Simulation summary

* trigonal Mg₃Zn₅S₇Se [P3m1]: PBEsol enthalpy of formation -1.02 eV atom⁻¹
* hexagonal MgS [P6₃mc], +2.4% biaxial strain in the (0001) plane: PBE calculated smallest direct gap 3.300 eV
* NiWO4 [P2/c], +2.4% uniaxial strain along [100]: PBE first-shell Ni bond distance (max.) 2.086 Å, strain averaged over the two transverse directions -0.690 %
* wurtzite MgO [P63mc]: PBEsol volume 11.9 Å3/atom; vs experimental value: MgO (Fm-3m): volume 9.35 Å³/atom (300 K, diffraction)
* CSiO4 [I41md], +1.2% uniaxial strain along [110]: r2SCAN conduction-band effective mass 0.48 m_e
* trigonal Zr₁₀Ge₇ [P3̄1m]: PET-OMat-S (machine-learned potential) (remark: without LO-TO splitting) top zone-centre optical mode 268 cm⁻¹
* trigonal Ga₄SeS₃ [P3m1]: PBE+D3(BJ) enthalpy of formation -0.67 eV atom⁻¹
* MoP2 [C2/m]: SevenNet-0 (machine-learned potential) volume 14.7 Å3/atom
* rhombohedral KNbO3 [R3m]: AM05 (remark: doubtful) hole effective mass mh* harmonically averaged over directions 1.741 m_e
* WMo3 [P4/mmm]: PBEsol bulk modulus B0 292 GPa
* Co2CdZnO4 [Cm]: PBE (remark: not the ground state) maximum site-projected spin moment 2.370 μB
* rhombohedral In₅Al₃P₈ [R3m], R3m order with 25% unlike pairs: PBEsol length of lattice vector a 4.046 Å, lattice parameter c 79.40 Å, density 3.995 g/cm³, mean nearest-neighbour (NN) spacing 2.445 Å
* trigonal AuCuSn₂ [P3̄m1], -3% uniaxial strain along [0001]: LAK mean density of states in a window of roughly ±0.2 eV centred on EF 0.280 states/eV per atom, ⟨vF⟩ 12.36 10⁵ m/s
* cubic CaTiO3 [Pm-3m]: WC calculated bandgap 1.88 eV; vs experimental value: CaTiO3 (Pnma): band gap 3.5 eV (approximate value)
* InGa5AsSb5 [Cm]: r2SCAN enthalpy of formation -0.24 eV atom⁻¹
* Mo6PtNi [P4/mmm]: SevenNet-0 (machine-learned potential) (remark: doubtful: it relaxed to a cell whose proportions differ from the given one's by over 8%; without LO-TO splitting) top zone-centre optical mode 201 cm⁻¹
* trigonal LaLuO₃ [P3m1], +1.2% biaxial strain in the (0001) plane: MACE-MPA-0 (machine-learned potential) (remark: without LO-TO splitting) top zone-centre optical mode 503 cm⁻¹
* zinc-blende BeSe: HSE06@PBE calculated smallest direct gap 5.449 eV; vs experimental value: smallest direct gap 5.5 eV (zincblende, direct gap at zone centre)
* tetragonal CdHgSe₂ [P4̄m2], +1% biaxial strain in the (001) plane: PBEsol length of lattice vector a 4.376 Å, lattice parameter c 6.007 Å, density 6.799 g/cm³, mean nearest-neighbour (NN) spacing 2.649 Å, min. Cd–1NN distance 2.644 Å, first-shell Cd bond distance (max.) 2.644 Å
* cubic BaBr₂ [Fm3̄m], on the lattice of BaCl2: PBE mean nearest-neighbour (NN) spacing 3.201 Å, mean Br-site bond distance (CN = 4) 3.201 Å
* trigonal KTlI₂ [P3̄m1]: GW (G0W0 from PBE) calculated smallest direct gap 4.402 eV
* tetragonal Mn₆NiAlC₂ [P4/mmm]: PBEsol enthalpy of formation -0.08 eV atom⁻¹
* trigonal GaAlN₂ [P3m1]: r2SCAN enthalpy of formation -1.14 eV atom⁻¹
* SnSSe, sheet: LDA (remark: without LO-TO splitting) top zone-centre optical mode 341 cm⁻¹